Within PET-OMAD-S (machine-learned potential), B3 AlP ([001] axis strained uniaxially by +1%) is found to have an average volume per atom of 20.5 Å³ per atom.
NaInO2 in R-3m was studied in GGA-PBEsol, where its average volume per atom equals 12.5 Å³ per atom.
cubic Sr2Si was studied in GGA-PBE, where its average volume per atom equals 37.2 Å³ per atom. When Sr2Si (Pnma) is measured, the volume is 33.35 Å³/atom (diffraction).
Within DFT-LDA, AlB2-type YB2 in P6/mmm ([11-20] axis strained uniaxially by -1%) is found to have an average volume per atom of 11.5 Å³ per atom. Experiment gives unstrained YB2 (P6/mmm) a volume of 12.12 Å³/atom (diffraction).
Pt in Fm-3m was studied in optB88-vdW, where its average volume per atom equals 15.8 Å³ per atom. As measured, Pt (Fm-3m) has a volume of 15.08 Å³/atom (diffraction).
Heusler LiPd2Ge in Fm-3m was studied in GGA-PBEsol, where its average volume per atom equals 13.4 Å³ per atom.
TiBr2 in Fm-3m was studied in PET-OMat-S (machine-learned potential), where its average volume per atom equals 24.8 Å³ per atom.
SrMg2N2 in P-3m1 was studied in PET-MAD-S 1.6 (machine-learned potential), where its average volume per atom equals 14.4 Å³ per atom.
wurtzite ZnS in P63mc (-1% uniaxial strain along [0001]) was studied in Stillinger-Weber (force field), where its average volume per atom equals 19.7 Å³ per atom. Measurements on unstrained ZnS (P63mc) find a volume of 19.81 Å³/atom (diffraction).
cubic BaF2 (P = 2 GPa) was studied in PBE+D3(BJ), where its average volume per atom equals 19.5 Å³ per atom. In the lab, BaF2 (Fm-3m) at ambient pressure shows a volume of 19.86 Å³/atom (diffraction).
defect chalcopyrite HgAl2Se4 in I-4 was studied in PET-MAD-S 1.6 (machine-learned potential), where its average volume per atom equals 26.1 Å³ per atom. Experiment gives it a volume of 24.99 Å³/atom (diffraction).
Within CHGNet 0.3.0+D3(BJ) (machine-learned potential), BeTe in F-43m (+0.5% uniaxial strain along [111]) is found to have an average volume per atom of 21.8 Å³ per atom.
Within r²SCAN, zinc-blende CdTe in F-43m (biaxial ε∥ = -1.2%, (001) plane) is found to have an average volume per atom of 34.7 Å³ per atom. As measured, unstrained CdTe (F-43m) has a volume of 34.01 Å³/atom (diffraction).
2H-SiC in P63mc (at 1.5 GPa) was studied in GGA-PBE, where its average volume per atom equals 10.4 Å³ per atom. In the lab, SiC (P63mc) at ambient pressure shows a volume of 10.34 Å³/atom (diffraction).
Within SevenNet-0 (machine-learned potential), hcp Y in P63/mmc is found to have an average volume per atom of 32.5 Å³ per atom. Measurements on Y (P63/mmc) find a volume of 33.79 Å³/atom (diffraction).
Within DFT-LDA, YGaN2 in P3m1 (biaxial ε∥ = -0.75%, (11-20) plane) is found to have an average volume per atom of 14.2 Å³ per atom.
Within MACE-MPA-0 (machine-learned potential), B11 ZrAg (remark: doubtful: it relaxed to a cell whose proportions differ from the given one's by over 8%) is found to have an average volume per atom of 20.1 Å³ per atom. Measurements on it find a volume of 19.85 Å³/atom (diffraction).
Within r²SCAN, L12 LuPt3 in Pm-3m is found to have an average volume per atom of 16.6 Å³ per atom. Experiment gives it a volume of 16.33 Å³/atom (diffraction).
Within GGA-PBEsol, Ga3P2As in I-4m2 is found to have an average volume per atom of 20.9 Å³ per atom.
Within PET-OMAD-S (machine-learned potential), NiAs-type NiS is found to have an average volume per atom of 12.7 Å³ per atom. In the lab, it shows a volume of 13.60 Å³/atom (diffraction).
BN in F-43m was studied in GGA-PBE, where its average volume per atom equals 6.0 Å³ per atom. As measured, BN (F-43m) has a volume of 5.91 Å³/atom (diffraction).
rhombohedral Al4C3 in R-3m ([0001] axis strained uniaxially by +0.75%) was studied in GGA-PBEsol, where its average volume per atom equals 11.6 Å³ per atom. Experiment gives unstrained Al4C3 (R-3m) a volume of 11.42 Å³/atom (diffraction).
wurtzite ZnO in P63mc (at 2 GPa) was studied in Tersoff (force field), where its average volume per atom equals 11.6 Å³ per atom. Measurements on ZnO (P63mc) at ambient pressure find a volume of 11.90 Å³/atom (293 K, diffraction).
Li in Fm-3m was studied in GGA-PBEsol, where its average volume per atom equals 20.2 Å³ per atom. When it is measured, the volume is 21.35 Å³/atom (diffraction).